## YAu2 [P6/mmm]
DFT-PBE results
formation energy from the elements: -0.78 eV atom⁻¹
experiment: YAu2 (I4/mmm): formation enthalpy -253.8 kJ/mol (high-temperature direct synthesis calorimetry)

## cesium rubidium bismuth fluoride Cs2RbBiF6 [#225]
DFT-PBE results
formation energy from the elements: -2.64 eV atom⁻¹

## potassium germyl [#11]
DFT-r2SCAN results
formation energy from the elements: -0.18 eV atom⁻¹

## calcium molybdenum oxide Ca3MoO6 [#148]
DFT-r2SCAN results
formation energy from the elements: -2.94 eV atom⁻¹

## Li2AlCrO4 [P2/c]
r²SCAN+U results
formation energy from the elements: -2.72 eV atom⁻¹

## silver metavanadate [#155]
DFT-PBE results
formation energy from the elements: -1.65 eV atom⁻¹

## tantalum tungsten hydride TaW7H [#25]
DFT-r2SCAN results
formation energy from the elements: 0.00 eV atom⁻¹

## NbNiSi [Pnma]
DFT-PBE results
formation energy from the elements: -0.73 eV atom⁻¹

## C3HN2Br2 [#2], no spin
r²SCAN+D4 results
formation energy from the elements: 0.26 eV atom⁻¹

## K3In2Br5 [I4/mmm]
r²SCAN+rVV10 results
formation energy from the elements: -1.46 eV atom⁻¹

## α-SnS [Pnma]
r²SCAN+rVV10 results
formation energy from the elements: -0.52 eV atom⁻¹
experiment: formation enthalpy -0.5182 eV/atom (298 K)

## magnesium gallium telluride MgGa2Te4 [#82]
DFT-r2SCAN results
formation energy from the elements: -0.60 eV atom⁻¹

## Y-Sc-Cu-Zn compound YScCuZn [#129]
DFT-r2SCAN results
formation energy from the elements: -0.30 eV atom⁻¹

## calcium hexaborate [#6]
DFT-r2SCAN results
formation energy from the elements: -2.60 eV atom⁻¹

## HfPd [Pm-3m]
DFT-PBE results
formation energy from the elements: -0.60 eV atom⁻¹
experiment: HfPd (Cmcm): formation enthalpy -0.6986 eV/atom (high-temperature mixing calorimetry at 1400 K)

## CdSbS2Cl [#62]
r²SCAN+rVV10 results
formation energy from the elements: -0.77 eV atom⁻¹

## Pb2(BO3)Br [#150]
DFT-HSE06 results
formation energy from the elements: -1.68 eV atom⁻¹

## sodium barium germanide Na2BaGe4 [#121]
DFT-r2SCAN results
formation energy from the elements: -0.30 eV atom⁻¹

## hollandite-type manganese dioxide
r²SCAN+rVV10 results
formation energy from the elements: -2.04 eV atom⁻¹
experiment: MnO2 (pyrolusite, β, P42/mnm): formation enthalpy -520.03 kJ/mol

## arsenic [#191]
DFT-PBE results
formation energy from the elements: 0.28 eV atom⁻¹
experiment: As (yellow): formation enthalpy 14.6 kJ/mol (relative to grey arsenic)

## Yb-Au compound YbAu [#221]
DFT-r2SCAN results
formation energy from the elements: -0.92 eV atom⁻¹

## silver barium mercury oxide Ag2BaHg2O4 [#125]
DFT-PBE results
formation energy from the elements: -0.83 eV atom⁻¹

## mercury(II) cyanamide [#14]
r²SCAN+rVV10 results
formation energy from the elements: 0.42 eV atom⁻¹
experiment: HgCN2 (phase not stated): formation enthalpy 276 kJ/mol (298 K)

## Hf4O5S3 [R3]
DFT-r2SCAN results
formation energy from the elements: -2.95 eV atom⁻¹

## lead lutetium oxide PbLu2O4 [#63]
DFT-r2SCAN results
formation energy from the elements: -2.99 eV atom⁻¹

## copper beryllium aluminum selenide CuBe2AlSe4 [#31]
DFT-r2SCAN results
formation energy from the elements: -0.82 eV atom⁻¹

## gallium(III) phosphide [#181]
DFT-r2SCAN results
formation energy from the elements: -0.27 eV atom⁻¹
experiment: GaP (cubic, F-43m): formation enthalpy -102 kJ/mol

## 1T-Sc2CCl2
r²SCAN+rVV10 results
formation energy from the elements: -1.88 eV atom⁻¹

## Li5PS [#123]
r²SCAN+rVV10 results
formation energy from the elements: -1.05 eV atom⁻¹

## potassium nickel fluoride K2NiF5 [#65]
r²SCAN+U results
formation energy from the elements: -2.51 eV atom⁻¹

## rubidium lithium aluminum fluoride Rb2LiAlF6 [#225]
r²SCAN+rVV10 results
formation energy from the elements: -3.50 eV atom⁻¹

## cupric fluoride [#33]
r²SCAN+D4 results
formation energy from the elements: -1.82 eV atom⁻¹
experiment: CuF2 (P21/c): formation enthalpy -131.2 kcal/mol (298 K)